Computed values

MgRh4Al3 (space group Cmmm, No. 65) ((001) in-plane biaxial strain of +1.5%, no out-of-plane cell relaxation) was studied in PBEsol, where its calculated bandgap equals 0.00 eV.
Within rVV10, CO2 (space group P42/mnm) (at 2 GPa) (remark: without LO-TO splitting) is found to have a top zone-centre optical mode of 2279 1/cm. Experiment gives CO2 (alpha-CO2 (cubic), Pa-3) a highest zone-centre phonon of 2344 cm⁻¹ (film, 65 K, infrared transmission spectroscopy).
Li5HF4 (space group R-3m) (+4.5% biaxial strain in the (0001) plane) was studied in LDA, where its conduction-band effective mass equals 0.76 m_e.
Within r2SCAN, ZrMnPd6 (space group P4/mmm, No. 123) is found to have a mean atomic volume of 15.5 Å³ per atom.
Within optB88-vdW, Ga2TeSe4 (space group C2/m, No. 12) is found to have a calculated minimum direct band gap of 1.179 eV.
Within MACE-MPA-0 (machine-learned potential), CaCo2AsP (space group I4mm, No. 107) (remark: doubtful: it relaxed to a cell whose proportions differ from the given one's by over 8%) is found to have an elastic constant C44 of 29.29 GPa, a Poisson's ratio (Voigt–Reuss–Hill average) of 0.299, a longitudinal wave velocity of the polycrystalline aggregate of 4.217 km/s, an aggregate shear-wave velocity VS of 2.258 km/s and a ΘD (elastic) of 297.8 K.
CaLa2ZrO6 (space group R3) was studied in HSE06, where its calculated bandgap equals 6.02 eV.
Within HSE06, MgSn3O4 (space group P4mm, No. 99) (at 0.5 GPa) is found to have a calculated minimum direct band gap of 2.389 eV.
Within r2SCAN+D3(BJ), BI3 (space group P63/m, No. 176) (at 4 GPa) (remark: doubtful) is found to have a hole eff. mass (directional harmonic avg.) of 0.645 m_e.
TiCo2CuAlGa (space group Pmm2, No. 25) (Pmm2 site ordering, fraction of unlike pairs = 0%) was studied in mBEEF (remark: doubtful: it includes the strain energy of another functional's geometry), where its energy per atom referenced to the Pmm2-ordered phase with 50% unlike pairs equals 0.029 meV/atom.
Pt2Al3 (space group P-3m1) was studied in TM, where its mean atomic volume equals 15.8 Å³ per atom.
CoAuCuBi3 (space group P-3m1, No. 164) ((11-20) in-plane biaxial strain of -2.4%) was studied in PBEsol, where its mean atomic volume equals 20.9 Å³ per atom.